Crystal  Space group  Method  Cell volume per atom [Å3/atom]  experimental value
C16H18BrNO2  P21, monoclinic  r2SCAN+rVV10  9.4  -
Ba7Nb3O15  P1, triclinic  r2SCAN  16.7  -
Mo2TaW5  Pbam, orthorhombic  r2SCAN  16.1  -
CaMg2Zn  Cmcm, orthorhombic  r2SCAN  24.4  -
FFeO  Pmc21, orthorhombic  r2SCAN+U  11.0  -
CrIr8  I4/mmm, tetragonal  r2SCAN  14.0  -
Er2N4TbY  P2/m, monoclinic  r2SCAN  14.4  -
H9MnRa  P63/mmc, hexagonal  r2SCAN  10.0  -
SrMgSi  Pnma  r2SCAN  25.4  -
HfZrBiAs  P-6m2  r2SCAN  22.8  -
Sr5YS6  C2/m  r2SCAN+rVV10  25.8  -
O6Pd2PtZn  Cmmm, orthorhombic  r2SCAN  11.1  -
Ho5Pt4  Pnma, orthorhombic  r2SCAN  22.4  -
BCo3In  Pm-3m, cubic  r2SCAN  11.5  -
NaBe2InF8  C2/m  r2SCAN  12.9  -
CGe2La2Os2  C2/m, monoclinic  r2SCAN  19.8  -
CaPb2Se6Sn3  C2/m, monoclinic  r2SCAN+rVV10  27.6  -
Ag3MnPd4  I4/mmm, tetragonal  r2SCAN  15.8  -
PrOs2Si2  I4/mmm  r2SCAN  17.6  volume 17.20 Å³/atom (diffraction)
Se3Sr2Zn  Pnma, orthorhombic  r2SCAN+rVV10  26.3  -
MnPdTi4  P4/mmm, tetragonal  r2SCAN  15.6  -
Cl6Cs2Cu2Mn  C2/m, monoclinic  r2SCAN+U+rVV10  26.0  -
Br6NaRb2Tl  P21/c, monoclinic  r2SCAN+rVV10  33.1  -
ordered Mg0.5Zn0.5Ga3  P4/mmm, tetragonal  r2SCAN  18.6  -